{"formula": "EuMn2Bi2", "sg": "P-3m1", "xc": "r2SCAN meta-GGA", "remark": "not the ground state", "lowest optical phonon frequency at Γ (imaginary shown as negative) [cm⁻¹]": 48.79}
{"formula": "In3Al2NP4", "sg": "R3m", "xc": "GFN1-xTB (tight binding)", "lowest optical phonon frequency at Γ (imaginary shown as negative) [cm⁻¹]": 34.58}
{"formula": "ordered CdS0.75Se0.25", "sg": "P3m1", "xc": "DFT (PBEsol)", "lowest optical phonon frequency at Γ (imaginary shown as negative) [cm⁻¹]": 31.73, "mean phonon thermal conductivity κph at a temperature of 300 K [W/(m·K)]": 7.313, "phonon thermal conductivity perpendicular to the c-axis at 300 K [W/(m·K)]": 7.746, "c-axis lattice thermal conductivity at 300 K [W/(m·K)]": 6.448, "mean phonon thermal conductivity κph at 300 K, excluding phonon-isotope scattering [W/(m·K)]": 7.549}
{"formula": "SrCu2Te2", "sg": "I4/mmm", "case": "ε_[100] = +1.2%, uniaxial", "xc": "PET-MAD-S 1.6+D3(BJ) (machine-learned potential)", "lowest optical phonon frequency at Γ (imaginary shown as negative) [cm⁻¹]": 46.73}
{"formula": "PbGe12Si3", "sg": "P3m1", "xc": "PET-OMAD-S (machine-learned potential)", "lowest optical phonon frequency at Γ (imaginary shown as negative) [cm⁻¹]": 23.52}
{"formula": "ordered Hf0.25Zr0.75Pt2", "sg": "Immm", "xc": "PET-OMAD-S (machine-learned potential)", "lowest optical phonon frequency at Γ (imaginary shown as negative) [cm⁻¹]": -27.02}
{"formula": "Ca3Ta2O8", "sg": "C2/m", "xc": "r2SCAN+D3(BJ)-ATM", "lowest optical phonon frequency at Γ (imaginary shown as negative) [cm⁻¹]": 50.49, "one-third of the trace of the high-frequency dielectric tensor": 3.376, "directionally averaged long-wavelength refractive index": 1.837}
{"formula": "monoclinic As2Se3", "sg": "P21/c", "case": "+2.25% biaxial strain in (010), no Poisson relaxation", "xc": "rVV10", "lowest optical phonon frequency at Γ (imaginary shown as negative) [cm⁻¹]": 14.13}
{"formula": "Ba2MgIn3", "sg": "Cm", "case": "-0.75% biaxial strain in the (001) plane", "xc": "SevenNet-l3i5 (machine-learned potential)", "lowest optical phonon frequency at Γ (imaginary shown as negative) [cm⁻¹]": 45.65}
{"formula": "orthorhombic SnS", "sg": "Pnma", "case": "at 4 GPa", "xc": "r2SCAN meta-GGA", "lowest optical phonon frequency at Γ (imaginary shown as negative) [cm⁻¹]": 44.76, "mean phonon thermal conductivity κph at a temperature of 300 K [W/(m·K)]": 3.001, "mean phonon thermal conductivity κph at 300 K, excluding phonon-isotope scattering [W/(m·K)]": 3.074, "experiment": "SnS (Pnma) at ambient pressure: thermal conductivity 1.23 W/(m K) (polycrystal, 295 K, less the electrons' part, laser flash)"}
{"formula": "In4AlN2Sb3", "sg": "R3m", "case": "constrained to the In4AlN2As3 lattice", "xc": "r2SCAN meta-GGA", "lowest optical phonon frequency at Γ (imaginary shown as negative) [cm⁻¹]": -26.37}
{"formula": "LaPdO4", "sg": "P-1", "xc": "DFT (PBEsol)", "lowest optical phonon frequency at Γ (imaginary shown as negative) [cm⁻¹]": 67.12}